DFT results

InPSTe2 (Imm2), at 2 GPa by r²SCAN => volume 25.4 Å³ per atom
MgSc2Ge2 (P4/mbm), +0.75% shear strain between [001] and [110] by r²SCAN => density of states within about 0.2 eV of the Fermi level 0.282 states/eV per atom, energy relative to the unstrained cell 0.268 meV/atom, shear stress 0.600 GPa
hexagonal Ag6La2Ca (P6/mmm) by PET-OMat-S (machine-learned potential) => bulk modulus 46 GPa
CaOF (C2/m) by PBEsol+D3 => volume 12.7 Å³ per atom
hexagonal Al3B5N8 (P-6m2) by LDA => mean electron mass 1.07 electron masses
monoclinic WMoZrO8 (Cm), uniaxially strained by +1.5% along [010], zero transverse strain by PBEsol => energy relative to the unstrained cell 0.979 meV/atom, uniaxial stress, positive in tension 1.665 GPa
FeIr4 (C2/m) by PBEsol => net moment 0.00 μB per atom
monoclinic C8H10N2 (P21/c), at 8 GPa by non-SCC DFTB+LJ (tight binding) => hole mass (harmonic mean over directions) 2.349 m_e
rhombohedral Ni2Se3 (R-3m), at the lattice parameters of Pd2Se3 by r²SCAN+rVV10 => density of states within about 0.2 eV of the Fermi level 0.698 states/eV per atom
cubic GdO2 (Fm-3m) by PBEsol => density of states within about 0.2 eV of the Fermi level 0.715 states/eV per atom, mean Fermi velocity 2.492 10⁵ m/s, spin polarisation near the Fermi level 99.99 %, shear modulus (Hill average) 39.86 GPa, Young's modulus (Hill average) 109.6 GPa, largest spin moment on one atom 6.709 μB
FrKScAgCl6 (F-43m) by HSE06 => calculated band gap 4.96 eV
tetragonal InFe7CN (P4/nmm) by MACE-MPA-0 (machine-learned potential) => bulk modulus 195 GPa
CrAsSiO (Pmmn), spins up-up-down-down by HSE06 => largest spin moment on one atom 3.558 μB
cubic calcium hexafluorotitanate (CaTiF6) (Fm-3m) by GLLB-SC (remark: doubtful) => mean electron mass 3.35 electron masses
triclinic In4AuIrCaSr (P1), -1% biaxial strain parallel to (001) by HSE12 => calculated band gap 0.00 eV
orthorhombic Zn3STe2 (Imm2) by LDA => hole mass (harmonic mean over directions) 0.199 m_e
monoclinic FePSe4 (C2/m) by LDA => net moment 0.16 μB per atom
rhombohedral Ga7N2P2As3 (R3m) by PBEsol => calculated band gap 0.00 eV
tetragonal ZnPd3Y2Si4 (P-4m2) by PBEsol => volume 16.7 Å³ per atom
Sc2S2Se (R-3m) by rev-vdW-DF2 (remark: without LO-TO splitting) => top optical phonon 345 cm⁻¹
hexagonal GaMo3C2 (P63/mmc) by PBEsol => volume 12.1 Å³ per atom
monoclinic AgLaBaSe3 (P21/m) by r²SCAN => median energy of the optical transitions 5.447 eV
rhombohedral Ga4Al3P6As (R3m) by PBEsol => hole mass (harmonic mean over directions) 0.264 m_e
orthorhombic OsCaN3 (Cmcm) by r²SCAN => calculated band gap 0.00 eV
Ga3AsTe3 (R3m), at 6 GPa by PBEsol => density of states within about 0.2 eV of the Fermi level 0.442 states/eV per atom
rhombohedral Cu3Co2 (R-3m) by HSE12s => net moment 0.76 μB per atom
triclinic AgPd4Mn (P-1), at the lattice parameters of MnPd4Cu by HSE06 => density of states within about 0.4 eV of the Fermi level 0.327 states/eV per atom, largest spin moment on one atom 4.385 μB
D022 Pt3V (I4/mmm), -2.4% biaxial strain parallel to (001) by PBEsol => volume 14.1 Å³ per atom [measured: unstrained Pt3V (I4/mmm): volume = 14.36 Å³/atom (diffraction)]
rhombohedral SnGeSe2 (R-3m), +3% uniaxial strain parallel to [11-20] by PBEsol => volume 24.1 Å³ per atom
orthorhombic Ru5Ir (Cmmm), at 3 GPa by r²SCAN => density of states within about 0.2 eV of the Fermi level 0.952 states/eV per atom
trigonal CrRbS2O8 (P-3) by MACE-MPA-0 (machine-learned potential) => elastic constant C44 19.26 GPa, Poisson's ratio (Hill average) 0.178, longitudinal speed of sound in a polycrystal 4.566 km/s, transverse speed of sound in a polycrystal 2.859 km/s, elastic Debye temperature 381.9 K
orthorhombic Zn5Cd (Cmmm) by r²SCAN => density 7.734 g/cm³, mean distance to the nearest neighbour 2.732 Å, lattice constant a 3.976 Å, lattice constant b 11.92 Å, lattice constant c 3.980 Å, mean distance from the Cd site to its 12 nearest neighbours 2.851 Å